Calculated properties

Compound  Space group  Case  Method  Remark  Result  measured
Cd2AuNi  R3m  -  DFT (r2SCAN)  -  crystal density 11.53 g/cm3; average nearest-neighbor distance 2.715 angstrom; lattice constant a 2.949 angstrom; lattice constant c 27.57 angstrom; avg. NN distance at the Cd site (12 neighbors) 2.978 angstrom  -
B20 nickel monosilicide  -  +1.2% uniaxial deformation along [111]  AM05  -  V/N 11.1 Å³/atom  unstrained NiSi (Pnma): volume = 12.15 Å³/atom (diffraction)
Al2Ca2Se5  P-3m1  -  HSE06+D3  without LO-TO splitting  highest-frequency Γ mode without LO–TO splitting 477 cm^-1  -
γ-copper(I) bromide  F-43m  -  hybrid DFT (HSE06)  -  computed VBM–CBM gap 2.13 eV  band gap = 3.07 eV
cubic perovskite strontium metasilicate  -  +3% uniaxial deformation along [110]  DFT (PBEsol)  -  computed min. direct gap 3.303 eV  -
Al3Co  P63/mmc  -  PET-OMat-S (machine-learned potential)  without LO-TO splitting  highest-frequency Γ mode without LO–TO splitting 385 cm^-1  -
ordered HgS0.8Te0.2  R3m  -  Stillinger-Weber (force field)  -  frequency of the lowest Γ-point optical mode (negative values denote imaginary frequencies) 27.11 cm^-1  -
Ca4O3F2  C2/m  -  r2SCAN+D4  -  V/N 15.2 Å³/atom  -
vanadium disulfide  P42/mnm  -  DFT (r2SCAN)  -  electronic density of states near the Fermi level (within about 0.2 eV) 0.807 states/eV per atom  -
AuCa2N  R3m  -  hybrid DFT (HSE06)  -  crystal density 5.894 g/cm3; average nearest-neighbor distance 2.610 angstrom; lattice constant a 3.631 angstrom; lattice constant c 21.55 angstrom; avg. NN distance at the Ca site (3 neighbors) 2.434 angstrom  -
ordered AlGe0.5Si0.5  Cm  -  PET-MAD-S 1.6 (machine-learned potential)  doubtful: the cell is unstable against strain in DFT  bulk modulus B 81 GPa  -
sodium aluminate  I-42d  -  DFT (r2SCAN)  -  V/N 12.1 Å³/atom  -
Pb5Sn3  P-43m  -  PET-MAD-S 1.6 (machine-learned potential)  -  V/N 39.0 Å³/atom  -
ZnSrSi2N4  I-4  -  MS1  -  electron band mass 0.33 m₀  -
Al3GaAs2Sb2  Cm  -  PET-OMAD-S (machine-learned potential)  -  Debye temperature from elastic wave velocities 299.1 K  -
Hg3Se2Te  P3m1  -  DFT (PBEsol)  without LO-TO splitting  highest-frequency Γ mode without LO–TO splitting 170 cm^-1  -
NaKRbP  F-43m  -  DFT (LDA)  -  formation energy from the elements -0.28 eV atom⁻¹  -
Ga2MgAs2O7  R32  -  r2SCAN+D3(BJ)-ATM  -  computed min. direct gap 4.444 eV  -
Mo6AlSi  Pm-3  -  HSE03  -  V/N 14.6 Å³/atom  -
GaAl3Ba2O8  P1  -  DFT (PBEsol)  doubtful: the cell and its end members may not have kept one structure  ΔH_mix relative to BaAl2O4 (C2) and BaGa2O4 (C2) 3.772 meV per atom  -
AuGaTe2  I-42d  on the lattice of AgGaTe2  BLYP+D4  without LO-TO splitting  highest-frequency Γ mode without LO–TO splitting 196 cm^-1  -
quaternary Heusler CrFeCoGe  F-43m  -  PBEsol+SOC  -  electronic density of states near the Fermi level (within about 0.2 eV) 0.757 states/eV per atom; maximum local spin moment 1.722 Bohr magnetons; magnitude of the largest atomic orbital magnetic moment 0.030 Bohr magnetons  -
Rb4ZnAs2  R-3m  -  DFT (LDA)  -  computed VBM–CBM gap 0.57 eV  -
NiCuPt10  Imm2  -  DFT (r2SCAN)  doubtful  formation energy from the elements 0.01 eV atom⁻¹  -